At the r2SCAN0+SOC level, rhombohedral PbB2SnO6 (R-3) shows a theoretical minimum direct energy gap of 6.372 eV.
At the rigid-ion Morse (force field) level, rhombohedral Ba3Sc4O9 (R-3) shows a mean atomic volume of 14.6 Å³ per atom.
At the GGA-PBEsol level, hexagonal ordered TaW0.5Mo0.5P2 (P-6m2) shows a lowest Γ-point phonon frequency excluding acoustic modes (imaginary reported as negative) of 103.0 cm⁻¹, a phonon contribution to the basal-plane electrical resistivity at 300 K of 17.24 μΩ-cm, a c-axis resistivity due to electron-phonon scattering at 300 K of 12.09 μΩ-cm, an electron-phonon mass enhancement parameter λ of 0.301 and a 300 K electron mean free path of 8.710 nm.
According to HISS, NbV5In2 (I4/mmm) has a mean atomic volume of 15.5 Å³ per atom.
At the SevenNet-l3i5 (machine-learned potential) level, trigonal BaIrSiO6 (P312) (uniaxial strain ∥ [11-20]: +2%) shows a mean atomic volume of 14.3 Å³ per atom.
According to mBEEF, Mg2ZrPd (P4/mmm) has an enthalpy of formation of -0.37 eV atom⁻¹.
At the AM05 level, tetragonal Ni3Sn (I4/mmm) shows a mean atomic volume of 12.4 Å³ per atom. As measured, Ni3Sn (Fm-3m) has a volume of 13.37 Å³/atom (diffraction).
According to GGA-PBEsol, SnC (P3m1) (+1.6% biaxial strain in the (0001) plane) (remark: without LO-TO splitting) has a highest optical phonon frequency at Γ of 639 cm⁻¹.